First-principles data

Compound	Space group	Case	lab value	Functional	Remark	Result
Mn3Fe3Sc4Ga2O18	Cm	-	-	r²SCAN+U	the magnetic order is undecided	magnetization M 0.30 μB/atom
B4CN4	P-3m1	-	-	r²SCAN+rVV10	-	magnetization M 0.00 μB/atom
OsSb2O7	P-1	-	-	r²SCAN+rVV10	without spin-orbit coupling	calculated VBM–CBM gap 0.00 eV
Ti2TcO6	P2/m	(1 0 0) facet	-	DFT (r2SCAN)	-	γ_surf 1.07 J/m2
CrVO4-type VPO4	Cmcm	-	volume = 10.65 Å³/atom (diffraction)	r²SCAN+U	-	mean atomic volume 10.8 Å3/atom
TiTaO3	C2	-	-	r²SCAN+U	-	magnetization M 0.00 μB/atom
SnGe5Si	P222_1	-	-	DFT (r2SCAN)	-	mean atomic volume 23.9 Å3/atom
CoFe3V2O10	P1	-	-	r²SCAN+U	-	maximum magnetic moment on an individual atom 3.89 μB; μ0M 0.00 T; magnetic energy difference ΔE = E_other − EFM (lowest-energy other order) -86 meV per magnetic atom
CuAl3O5	P2_1/m	-	-	DFT (r2SCAN)	-	magnetization M 0.00 μB/atom
Li6Ni2CuN3	P-3m1	double counting: fixed, bands: r2scan, kelvin: 600	-	r²SCAN+DMFT at 600 K with a fixed double counting, paramagnetic	-	paramagnetic DMFT band gap 0.0 eV; maximum persistent local magnetic moment along one axis in the paramagnetic state (DMFT) 0.42 μB; largest unscreened (instantaneous) local moment along one axis within DMFT 1.07 μB
MnNb7Se14	P-6	(0001) facet	-	r²SCAN+rVV10	-	γ_surf 0.22 J/m2
YMoSe3	P-1	-	-	r²SCAN+rVV10	-	formation energy per atom -1.32 eV per atom
HfNb2O5	P-1	-	-	DFT (r2SCAN)	-	formation energy per atom -3.00 eV per atom
triiron tetraoxide	C2/m	-	Fe3O4 (magnetite, Fd-3m): bulk modulus = 181 GPa (single crystal, isothermal, diamond anvil cell XRD)	r²SCAN+U	-	K0 171 GPa
MgCN2	I-42d	-	-	r²SCAN+rVV10	without LO-TO splitting	maximum zone-center phonon frequency (no LO-TO splitting) 2123 1/cm
Y3Co13Al2	Cmmm	-	-	DFT (r2SCAN)	-	D_calc 7.03 g/cm3; formation energy with respect to competing phases 27 meV per atom; atomisation energy per atom 4.68 eV per atom; density of states at the Fermi energy 0.59 per eV per atom
NaRaP	Pnma	-	-	DFT (r2SCAN)	-	mean atomic volume 30.1 Å3/atom
Be4SiN4	Cm	-	-	diffusion Monte Carlo on cohesion (with LDA's fixed nodes)	-	E_coh (DMC) 5.44 eV per atom
iridium(IV) oxide	I4_1/amd	-	IrO2 (tetragonal, P42/mnm): density = 11.7 g/cm³ (298 K), cohesive energy = 4.6736 eV per atom (0 K)	DFT (r2SCAN)	-	D_calc 9.03 g/cm3; atomisation energy per atom 4.74 eV per atom; density of states at the Fermi energy 0.687 per eV per atom
ZrMoO4	I4_1/amd	-	-	r²SCAN+U	-	D_calc 6.60 g/cm3; formation energy with respect to competing phases 46 meV per atom
MgAlPO	P2	-	-	r²SCAN+rVV10	-	calculated smallest direct band-gap energy Eg,dir 1.45 eV
Ta2Cr2C3	R-3m	double counting: fixed, bands: pbesol, kelvin: 600	-	PBEsol+DMFT at 600 K with a fixed double counting	-	proportion of states on the magnetic ions at the poorer edge of the DMFT band gap, defined as 0 if the gap is absent or set by a broad band 0.00 %
CuCd3(O2)4	P-1	-	-	r²SCAN+U	-	modulus of elasticity in shear 28 GPa; Young's modulus 78 GPa
V2WO7	P2_1	-	-	r²SCAN+U+rVV10	-	formation energy per atom -2.33 eV per atom
Rh2WO6	Pnma	-	-	r²SCANh	-	mean atomic volume 11.7 Å3/atom
Mg6CrO7	C2/m	-	-	DFT (r2SCAN)	-	maximum magnetic moment on an individual atom 2.98 μB; μ0M 0.00 T; magnetic energy difference ΔE = E_other − EFM (lowest-energy other order) -236 meV per magnetic atom
AlHfVO6	Pc	-	-	DFT (r2SCAN)	-	formation energy per atom -3.11 eV per atom
Fe2AlC	R-3m	-	-	DFT (PBEsol)	-	modulus of elasticity in shear 77 GPa; Young's modulus 203 GPa
Sr2ZnTl2Sn	P3m1	-	-	DFT (r2SCAN)	-	D_calc 7.31 g/cm3; formation energy with respect to competing phases 53 meV per atom; atomisation energy per atom 2.55 eV per atom; density of states at the Fermi energy 0.18 per eV per atom
Fe4Ga2O9	C2/m	-	-	DFT (r2SCAN)	-	mean atomic volume 10.9 Å3/atom
lithium iron sulfate fluoride	P-1	-	-	r²SCANh	the magnetic order is undecided	magnetization M 0.00 μB/atom
ZnWSiN4	Cmcm	-	-	DFT (r2SCAN)	-	magnetization M 0.00 μB/atom